Computed values

GFN1-xTB (tight binding) gives Al4Ga2NAs5 (P3m1) a volume of 20.6 Å^3/atom. PBEsol+D3 predicts that ordered In0.75Ga0.25Se (P3m1) has a volume of 27.3 Å^3/atom. SevenNet-l3i5 (machine-learned potential) gives Al2InN3 (Cc) (-2.25% biaxial strain in the (001) plane) a volume of 11.8 Å^3/atom. DFT-PBEsol gives Ti2ScKO6 (Pmm2) a volume of 12.3 Å^3/atom. MACE-MPA-0 (machine-learned potential) predicts that CrWO4 (Cmmm) (remark: doubtful: it relaxed to a cell whose proportions differ from the given one's by over 8%) has a volume of 11.4 Å^3/atom. EAM (force field) predicts that Pt3Co3Fe2 (P4mm) has a volume of 12.4 Å^3/atom. PBE+D3(BJ) gives hcp elemental magnesium a volume of 22.2 Å^3/atom. Experimentally, Mg (P63/mmc) has a volume of 23.24 Å³/atom (diffraction). PET-OMat-S (machine-learned potential) predicts that In4Ag3 (I4/mmm) has a volume of 22.0 Å^3/atom. PET-OMat-S (machine-learned potential) predicts that TiNbV2N4 (P3m1) (-3% biaxial strain in the (0001) plane) has a volume of 10.7 Å^3/atom. PET-MAD-S 1.6 (machine-learned potential) gives Zn2SnGeO6 (R3) (at 16 GPa) a volume of 9.8 Å^3/atom. DFT (LDA) predicts that CdZn4S3Se2 (R3m) has a volume of 21.2 Å^3/atom. PET-OMAD-S (machine-learned potential) gives Ta2NbW2C5 (C2/m) (-1.5% uniaxial strain along [001]) a volume of 10.7 Å^3/atom. TPSS predicts that ordered Ga0.4Al0.6N (I-4m2) (at 6 GPa) has a volume of 10.6 Å^3/atom. DFT-PBEsol gives MgZnHgTe3 (Imm2) (+1% biaxial strain in the (001) plane) a volume of 32.0 Å^3/atom. RPBE gives CoGeTe2 (C2/m) a volume of 23.0 Å^3/atom. MACE-MPA-0 (machine-learned potential) predicts that indium monobismuthide (Immm) has a volume of 30.6 Å^3/atom. Experiment gives InBi (P4/nmm) a volume of 29.88 Å³/atom (diffraction).